Calculations on an Y dopant on a Ca site (Y_Ca) in CaO3 (No. 41) with r2SCAN, against HSE06's band edges yield a defect's donor level, below the conduction-band bottom of 3.50 eV and a defect's deepest level, from the nearer band edge of 2.09 eV.
With r²SCAN, we obtain for Be31NiO32 (No. 42) (remark: the magnetic order is undecided) a largest atomic moment of 1.55 μB, a magnetisation of 0.05 T and a lead of parallel spins over the best other order of 0.0 meV per magnetic atom.
Calculations on Cs2SiS3 (No. 12) with r²SCAN yield an electronic permittivity by r2SCAN of 3.27.
With r²SCAN, we obtain for a neutral S vacancy in In2SeS2 (I41md) (S-rich) a formation energy of 2.08 eV.
Calculations on a Bi2O2Se(103) slab (No. 139) with r²SCAN yield a surface energy of 0.47 J/m².
Calculations on a Lu4Ti3O12(02-1) slab (No. 2) with r²SCAN yield a surface energy of 0.83 J/m².
With r2SCAN, against HSE06's band edges, we obtain for interstitial P (P_i) in pyrochlore La2Hf2O7 (No. 227) a defect's donor level, below the conduction-band bottom of 2.07 eV, a defect's acceptor level, above the valence-band top of 3.92 eV and a defect's deepest level, from the nearer band edge of 2.07 eV.
With r²SCAN, we obtain for Pd6B (No. 15) a computed band gap of 0.00 eV.
Calculations on BaPdGa2Ge (No. 107) with r²SCAN yield a density of 6.93 g/cm³, an energy above competing phases of 19 meV/atom, a cohesive energy of 3.77 eV/atom and a states at Fermi level of 0.40 per eV per atom.
With r²SCAN, we obtain for a Hf4N3(001) slab (No. 12) (slab: large) an adsorption energy of H by r2SCAN of -1.298 eV.
Calculations on CdVO3Cl (No. 62) with r2SCAN+rVV10, without spin-orbit coupling, over all directions yield a mean electron effective mass of 7.94 electron masses.
Calculations on Cu16In8GaAl7Se16S16 (P1) with r2SCANh yield a formation energy of -0.77 eV per atom.
Calculations on KSbS2 (No. 15) with HSE06 yield a computed least direct gap of 2.33 eV and a computed band gap with spin-orbit coupling of 2.23 eV. Measurements on it find a band gap of 1.67 eV (polycrystal, 300 K, database entry flagged as not calculated).
With HSE06 (on a learned potential's structures, which DFT didn't relax again where its forces were small, with any size correction from that potential's own relaxations, and in HSE06's lattice), we obtain for Sr3Fe3SbSi2O14 (P321) a migration barrier for interstitial Cu along the easiest path, by HSE06 of 0.508 eV.
With GGA-PBEsol, we obtain for a Nb2VC2(101) slab (No. 12) a work function of 3.72 eV.
Calculations on interstitial Zn (Zn_i) in Hf6C5 (No. 12) with r²SCAN yield a binding energy of one added Zn atom of -2.53 eV, a voltage for one added Zn atom of -1.26 V, a volume that one added Zn atom takes up of 12.2 Å³ and a change of the cell's net moment with one Zn atom added of 0.00 μB.
With r2SCAN+rVV10, without spin-orbit coupling, at 300 K, we obtain for Tl2HgSiSe4 (No. 121) a density-of-states mass of the electrons of 0.53 mₑ and a density-of-states mass of the holes of 1.28 mₑ.
With HSE06, we obtain for KGdMo2O8 (No. 60) a computed band gap of 5.06 eV.
Calculations on Na4TeO5 (No. 2) with r²SCAN yield a volume of 12.1 Å³ per atom. Experiment gives it a volume of 11.88 Å³/atom (diffraction).
Calculations on Ti15WSi16 (No. 8) with r²SCAN yield a volume of 14.7 Å³ per atom.
With r²SCAN, we obtain for a Bi4P3Te(10-2) slab (No. 6) a surface energy of 0.25 J/m².
Calculations on Ti3GeO8 (No. 21) with HSEsol yield a computed band gap of 4.05 eV.
Calculations on Ti3Ni4Ga2 (No. 164) with r²SCAN yield a shear modulus of 44 GPa and a Young's modulus of 121 GPa.
Calculations on a TaRu3(221) slab (No. 221) with r²SCAN yield a work function of 4.43 eV.
Calculations on delta-Ni5Ga3 with r²SCAN yield an elongation of the equilibrium shape of 1.03, a flatness of the equilibrium shape of 1.027, a mean surface energy of the equilibrium shape of 1.67 J/m², a formation energy of a 5 nm particle of -0.201 eV per atom and a sphericity of the equilibrium shape of 0.91.
Calculations on an As14Te13S8(0001) slab (No. 148) with r2SCAN+rVV10 yield a surface energy of 0.17 J/m².
With r²SCAN, we obtain for Zr4AlSnC2 (P-6m2) a shear modulus of 94 GPa and a Young's modulus of 230 GPa.
Calculations on Hg3BeS4 (No. 121) with HSE06+D3 yield a computed least direct gap of 1.48 eV, a computed band gap with spin-orbit coupling of 1.48 eV, a density of 7.15 g/cm³ and an energy above competing phases of 29 meV/atom.
With r²SCAN, we obtain for Cu3MnTe4 (No. 215) a density of 6.31 g/cm³, an energy above competing phases of 26 meV/atom, a cohesive energy of 3.19 eV/atom and a states at Fermi level of 0.52 per eV per atom.
Calculations on Cd5OS4 (I-4) with DD-RSH-CAM with spin-orbit coupling yield a computed band gap of 2.26 eV.
Calculations on Li3CuF6 (No. 148) with r2SCAN+U+rVV10 yield a bulk modulus of 64 GPa.
With RPBE, we obtain for a Cu2CdSiSe2S2(100) slab (No. 5) an adsorption energy of H by RPBE of 1.39 eV.